DFT results

PBE gives InScO3 [#167] a calculated density of 5.416 g/cm^3, a nearest-neighbor distance averaged over all atoms of 2.075 angstrom, a unit-cell parameter a of 5.560 angstrom, a unit-cell edge length c of 14.27 angstrom and an average nearest-neighbor distance at the 6-coordinate Sc site of 2.123 angstrom.

PBE gives ordered PtGe0.5Si0.5 [#25] a calculated density of 11.72 g/cm^3, a nearest-neighbor distance averaged over all atoms of 2.530 angstrom, a unit-cell parameter a of 2.754 angstrom, a unit-cell parameter b of 3.816 angstrom, a unit-cell edge length c of 6.616 angstrom and an average nearest-neighbor distance at the 8-coordinate Pt site of 2.643 angstrom.

PBE gives ZrRh [Pm-3m] a calculated density of 9.024 g/cm^3, a nearest-neighbor distance averaged over all atoms of 2.852 angstrom, a unit-cell parameter a of 3.293 angstrom and an average nearest-neighbor distance at the 8-coordinate Zr site of 2.852 angstrom. Measurements on it find a = 3.255 Å (diffraction).

PBEsol gives MgHgZn2O4 [Pm] a calculated density of 6.641 g/cm^3, a nearest-neighbor distance averaged over all atoms of 1.998 angstrom, a unit-cell parameter a of 5.425 angstrom, a unit-cell parameter b of 3.294 angstrom, a unit-cell edge length c of 5.872 angstrom and a conventional unit cell angle β of 90.85 °.

PBE predicts that CoIr [#129] (P4/nmm ordering, 50% unlike pairs) has a calculated density of 16.38 g/cm^3, a nearest-neighbor distance averaged over all atoms of 2.569 angstrom, a unit-cell parameter a of 2.665 angstrom and a unit-cell edge length c of 14.34 angstrom.

PBEsol predicts that antiperovskite Sc3AlC [#221] has a calculated density of 3.229 g/cm^3, a nearest-neighbor distance averaged over all atoms of 2.421 angstrom, a unit-cell parameter a of 4.471 angstrom and an average nearest-neighbor distance at the 2-coordinate Sc site of 2.236 angstrom. In experiments on it, a = 4.48 Å (perovskite).

PBEsol gives diantimony tetroxide [#136] a calculated density of 6.306 g/cm^3, a nearest-neighbor distance averaged over all atoms of 2.126 angstrom, a unit-cell parameter a of 4.922 angstrom, a unit-cell edge length c of 3.343 angstrom and a shortest interatomic distance involving Sb of 2.126 angstrom. In experiments on SbO2 (phase not stated), the density is 6.64 g/cm³ (artificial, from specific gravity).

PBE predicts that ordered Mg0.5Zn0.5O [#166] (R-3m ordering, 38% unlike pairs) has a calculated density of 5.107 g/cm^3, a nearest-neighbor distance averaged over all atoms of 2.136 angstrom, a unit-cell parameter a of 3.040 angstrom and a unit-cell edge length c of 59.33 angstrom.